Calculated properties

According to DFT (PBEsol), GaB3As2Sb2 (space group P3m1, #156) (+1.6% axial strain in the [0001] direction) has a mean transverse strain of -0.184 %.
According to MACE-MPA-0 (machine-learned potential), 4H-Ge (space group P63/mmc) (started as P63/mmc) has an elastic constant C44 of 39.83 GPa, a Poisson's ratio (Hill average) of 0.253, a Vickers hardness (empirical estimate) of 6.801 GPa, a longitudinal speed of sound in a polycrystal of 5.151 km/s, a transverse speed of sound in a polycrystal of 2.963 km/s and an elastic Debye temperature of 342.0 K. As measured, Ge (Fd-3m) has a Poisson's ratio of 0.28 and a longitudinal speed of sound of 5.41 km/s. As measured, Ge (cubic, Fd-3m) has a transverse speed of sound of 3.207 km/s (0 K). As measured, Ge (diamond, Fd-3m) has a Knoop hardness of 780 kgf/mm² (300 K) and a Debye temperature of 374 K (300 K).
According to DFT (PBEsol), rock salt ZrC has an elastic constant C44 of 155.6 GPa, a Drude plasma energy (mean over directions) of 3.164 eV, a resistivity times mean free path, ρλ (mean over directions) of 31.52 10⁻¹⁶ Ω m², a Poisson's ratio (Hill average) of 0.209, a longitudinal speed of sound in a polycrystal of 8.312 km/s and a transverse speed of sound in a polycrystal of 5.043 km/s. In experiments on ZrC (Fm-3m), the C44 is 159.3 GPa (rock salt, single crystal), the Poisson's ratio is 0.2 and the longitudinal speed of sound is 8.24 km/s (298 K).
At the bond-order (force field) level, ZnCdTe2 (space group P-4m2, #115) ((001) in-plane biaxial strain of +2.4%) shows a volume of 31.2 Å³ per atom.
At the DFT (PBEsol) level, ZrTaWN3 (space group P3m1, #156) (at a pressure of 5 GPa) shows a volume of 10.5 Å³ per atom.
According to DFT (PBEsol), TaHf4C2N3 (space group R-3m) (+0.8% biaxial strain in the (0001) plane) has a lattice constant a of 3.213 Å, a lattice constant c of 38.69 Å, a density of 13.84 g/cm³, a mean distance to the nearest neighbour of 2.249 Å, a shortest distance from N to its first shell of neighbours of 2.247 Å and a longest distance from N to its first shell of neighbours of 2.300 Å.
At the rSCAN level, InGaN2 (space group R-3m, #166) (fixed InAlN2 cell) shows a computed band gap of 1.19 eV. As measured, In0.5Ga0.5N (alloy, wurtzite, P63mc) has a band gap of 1.75 eV (film, 295 K, optical absorption).
At the SevenNet-l3i5 (machine-learned potential) level, Cu2Zn3O5 (space group Imm2, #44) shows a bulk modulus of 124 GPa.
At the revPBE+D3 level, Cu2O (space group Pn-3m) (-1.2% biaxial strain in the (111) plane) shows a lowest optical phonon at the zone centre (negative if imaginary) of 39.70 cm⁻¹.
At the TASK level, chalcopyrite CuInSe2 (space group I-42d) shows a computed band gap of 0.45 eV. As measured, it has a band gap of 1.04 eV (chalcopyrite, single crystal, 300 K, spectroscopic ellipsometry).
According to PBE+D3(BJ), corundum-type In2O3 (space group R-3c, #167) ((11-20) in-plane biaxial strain of +2%) has a volume of 13.5 Å³ per atom. Experimentally, unstrained In2O3 (R-3c) has a volume of 12.61 Å³/atom (diffraction).
According to DFT (PBE), MoIr (space group Pm-3m, #221) has a formation energy of 0.30 eV per atom.
At the DFT (PBEsol) level, Heusler LiAg2In shows a density of states within about 0.2 eV of the Fermi level of 0.270 states/eV per atom, a mean Fermi velocity of 12.64 10⁵ m/s, a Drude plasma energy (mean over directions) of 8.216 eV and a resistivity times mean free path, ρλ (mean over directions) of 9.418 10⁻¹⁶ Ω m².
At the PET-OMat-S (machine-learned potential) level, LiB (space group P6_3/mmc, #194) (+2.25% [0001]/[1-100] shear strain) shows an energy relative to the unstrained cell of 0.140 meV/atom and a shear stress of 0.168 GPa.
According to PBE+U, Gd3Au2HgGa8 (space group Immm, #71) has a volume of 20.1 Å³ per atom.
According to r2SCAN meta-GGA, CdHg3Se4 (space group P-43m) (-1.5% biaxial strain in the (001) plane) (remark: without LO-TO splitting) has a highest zone-center phonon frequency of 179 cm⁻¹.
At the PBE+D3(BJ) level, TiSn3S8 (space group P-3m1, #164) shows a formation energy of -0.72 eV per atom.
At the MACE-MPA-0 (machine-learned potential) level, VP2 (space group P6/mmm, #191) shows a volume of 13.4 Å³ per atom.
According to PBEsol+D3, Zn2SSe (space group P3m1) has a hole mass (harmonic mean over directions) of 0.335 m_e.
According to DFT (PBE), GdZn (space group Pm-3m) has a net magnetic moment of 3.77 μB per atom. When it is measured, the saturation moment per atom is 3.75 μB (printed per Gd atom).
According to GLLB-SC, 4H-SiC ((0001) in-plane biaxial strain of +2%) has a hole mass (harmonic mean over directions) of 0.525 m_e. Experiment gives unstrained SiC (4H, P63mc) a hole mass of 1 m_e (300 K).
At the PW91 level, Ta3AlC2 (space group P63/mmc) (+2.4% biaxial strain in the (10-10) plane) shows a density of states within about 0.4 eV of the Fermi level of 0.224 states/eV per atom.
At the SCAN level, SnSi3 (space group Pmma) (on the lattice of GeSi3) shows a density of states within about 0.2 eV of the Fermi level of 0.088 states/eV per atom.
According to r2SCAN meta-GGA, Ru11Pt (space group Pmm2, #25) (-0.75% axial strain in the [100] direction) has a longest distance from Pt to its first shell of neighbours of 2.714 Å and a mean transverse strain of 0.186 %.
According to DFT (PBE), WMo3N4 (space group C2/m, #12) has a density of states within about 0.2 eV of the Fermi level of 0.456 states/eV per atom, a shear modulus (Hill average) of 226.6 GPa, a Young's modulus (Hill average) of 560.3 GPa, a Poisson's ratio (Hill average) of 0.237, a longitudinal speed of sound in a polycrystal of 7.782 km/s and a transverse speed of sound in a polycrystal of 4.571 km/s.
At the DFT (PBEsol) level, Hf2TiNbO8 (space group P1) shows a largest spin moment on one atom of 0.497 μB.
At the r2SCAN meta-GGA level, LaYAl2O6 (space group R32, #155) shows a lattice constant a of 5.317 Å, a lattice constant c of 12.90 Å, a density of 5.959 g/cm³, a mean distance to the nearest neighbour of 1.988 Å, a shortest distance from Al to its first shell of neighbours of 1.888 Å and a longest distance from Al to its first shell of neighbours of 1.910 Å.
At the PET-OMAD-S (machine-learned potential) level, GeHf5N8 (space group F-43m, #216) shows a shear modulus (Hill average) of 98.79 GPa, a Young's modulus (Hill average) of 257.7 GPa, an elastic constant C11 of 336.8 GPa, an elastic constant C12 of 160.7 GPa, an elastic constant C44 of 106.7 GPa and a Poisson's ratio (Hill average) of 0.304.
According to DFT (PBEsol), Pt2CuAl5 (space group Pm, #6) ((010) in-plane biaxial strain of +1.5%) has a density of states within about 0.2 eV of the Fermi level of 0.299 states/eV per atom, an energy relative to the unstrained cell of 0.686 meV/atom and a mean in-plane stress, positive in tension of 0.718 GPa.
At the DFT (PBE) level, Ba2ZrTiO6 (space group Fm-3m) shows a formation energy of -3.17 eV per atom.
At the rSCAN level, Li4BiH4 (space group I4/m) shows a density of states within about 0.2 eV of the Fermi level of 0.195 states/eV per atom.
At the r2SCAN+D4 level, α′-Ag3In shows a mean Fermi velocity of 12.77 10⁵ m/s.